{"compound": "Nb2Si2BiSb", "space_group": "P4mm, No. 99", "method": "PET-OMat-S (machine-learned potential)", "V/N [Å3/atom]": 19.2}
{"compound": "vanadium platinum carbide (V5PtC2)", "space_group": "Immm, No. 71", "method": "MACE-MPA-0 (machine-learned potential)", "V/N [Å3/atom]": 11.5}
{"compound": "RhLa2CaS2O4", "space_group": "P-1, No. 2", "method": "r²SCAN", "V/N [Å3/atom]": 17.1}
{"compound": "intermetallic Pt3Pd", "space_group": "P6_3/mmc, No. 194", "method": "MACE-MPA-0 (machine-learned potential)", "V/N [Å3/atom]": 15.7}
{"compound": "intermetallic Mo2Ir5Pt", "space_group": "Amm2, No. 38", "method": "LDA", "V/N [Å3/atom]": 14.1}
{"compound": "palladium copper germanide (Pd6Cu2Ge)", "space_group": "P-62m, No. 189", "method": "PBEsol", "V/N [Å3/atom]": 13.9}
{"compound": "potassium scandium selenide (KScSe2)", "space_group": "R-3m, No. 166", "method": "PET-MAD-S 1.6 (machine-learned potential)", "V/N [Å3/atom]": 26.1}
{"compound": "Ba4SbAs3", "space_group": "P1", "method": "PBEsol", "V/N [Å3/atom]": 33.6}
{"compound": "SnPbK2GeSe4", "space_group": "Cm, No. 8", "method": "PBEsol", "V/N [Å3/atom]": 28.8}
{"compound": "intermetallic VPt3", "space_group": "P6_3/mmc, No. 194", "measured": "VPt3 (Pm-3m): volume 14.59 Å³/atom (diffraction)", "method": "PBEsol", "V/N [Å3/atom]": 14.4}
{"compound": "silver gallium aluminum oxide (Ag2GaAlO4)", "space_group": "I-4, No. 82", "method": "MACE-MPA-0 (machine-learned potential)", "V/N [Å3/atom]": 13.7}
{"compound": "intermetallic IrCu3Al6", "space_group": "P3m1, No. 156", "method": "PET-OMAD-S (machine-learned potential)", "V/N [Å3/atom]": 14.8}
{"compound": "intermetallic Mn4AlZn3", "space_group": "I4/mmm, No. 139", "method": "MACE-MPA-0 (machine-learned potential)", "V/N [Å3/atom]": 13.5}
{"compound": "barium strontium ruthenium oxide (BaSrRu2O6)", "space_group": "I-42m, No. 121", "method": "r²SCAN", "V/N [Å3/atom]": 12.6}
{"compound": "Y6AsSe5", "space_group": "C2/m, No. 12", "method": "PET-OMAD-S (machine-learned potential)", "V/N [Å3/atom]": 23.1}
{"compound": "Hf3ZrNi4Ga2BiSb", "space_group": "C2", "method": "PBEsol", "V/N [Å3/atom]": 17.7}
{"compound": "intermetallic Co3Cu", "space_group": "P4/mmm, No. 123", "method": "MEAM (force field)", "V/N [Å3/atom]": 11.3}
{"compound": "HgCd4Se2Te3", "space_group": "R3m, No. 160", "method": "PET-OMat-S (machine-learned potential)", "V/N [Å3/atom]": 33.8}
{"compound": "Ga2Al2N3P", "space_group": "Pm, No. 6", "method": "SevenNet-l3i5 (machine-learned potential)", "V/N [Å3/atom]": 13.1}
{"compound": "intermetallic CoCu2Al2", "space_group": "I4mm, No. 107", "method": "PBEsol", "V/N [Å3/atom]": 12.1}
{"compound": "AlVO4", "space_group": "C2/m", "method": "r²SCAN", "V/N [Å3/atom]": 10.6}
{"compound": "Si2AsNO", "space_group": "P2_1, No. 4", "method": "LAK", "V/N [Å3/atom]": 15.8}
{"compound": "intermetallic YbZnPb", "space_group": "P6_3mc, No. 186", "method": "r²SCAN", "V/N [Å3/atom]": 24.1}
{"compound": "chalcopyrite SnZnN2", "method": "r²SCAN", "V/N [Å3/atom]": 13.5}
{"compound": "TiAg5", "space_group": "P4/mmm", "method": "r²SCAN", "V/N [Å3/atom]": 17.1}
{"compound": "intermetallic Ta2Ru5Rh", "space_group": "Amm2, No. 38", "method": "rVV10", "V/N [Å3/atom]": 15.2}
{"compound": "intermetallic IrRhZnIn", "space_group": "P-43m, No. 215", "method": "MACE-MPA-0 (machine-learned potential)", "V/N [Å3/atom]": 15.5}
{"compound": "intermetallic HfGa2", "space_group": "Cmmm, No. 65", "measured": "HfGa2 (I41/amd): volume 17.36 Å³/atom (diffraction)", "method": "r²SCAN", "V/N [Å3/atom]": 17.2}
{"compound": "cadmium mercury zinc telluride (CdHgZn2Te4)", "space_group": "Pm, No. 6", "method": "r²SCAN", "V/N [Å3/atom]": 31.7}
{"compound": "intermetallic Zr4Ni4LiAg", "space_group": "P4/m, No. 83", "method": "optPBE-vdW", "V/N [Å3/atom]": 17.0}
{"compound": "TmAgSe2", "space_group": "P212121", "method": "PET-OMat-S (machine-learned potential)", "V/N [Å3/atom]": 24.5}
{"compound": "monoclinic NbGdO4", "method": "PBEsol", "V/N [Å3/atom]": 12.4}